DFT results

Calculations on YOCl (space group R-3m) (scheme: MBD-FI, parts: layers) with PBE+MBD-FI yield a volume in PBE+MBD-FI of 18.99 Å³ per atom and an exfoliation energy in PBE+MBD-FI of 12.0 meV/Å². As measured, YOCl (P4/nmm) has a volume of 16.75 Å³/atom (diffraction).
With PBE+MBD-FI, we obtain for orthorhombic HgIBr (mercury(II) bromide iodide) (space group Cmc21) (scheme: MBD-FI, parts: molecules) a volume in PBE+MBD-FI of 39.14 Å³ per atom and a lattice energy in PBE+MBD-FI of 62.1 kJ/mol.